Simulation summary

With r2SCAN meta-GGA, we obtain for Al3Co2Ru (space group P4/mmm) a volume per atom of 12.1 Å³/atom. With r2SCAN meta-GGA, we obtain for BeHgTe4Zn2 (space group R3m) a volume per atom of 28.7 Å³/atom. Calculations on Mg2AuInS4 (space group I-42m) with HSE06 hybrid DFT yield a volume per atom of 23.3 Å³/atom. With HSEsol, we obtain for Fe3Sn (space group P63/mmc) ((10-10) biaxial strain, ε = +1%) (remark: doubtful) a volume per atom of 14.3 Å³/atom. In the lab, unstrained Fe3Sn (P63/mmc) shows a volume of 13.98 Å³/atom (diffraction).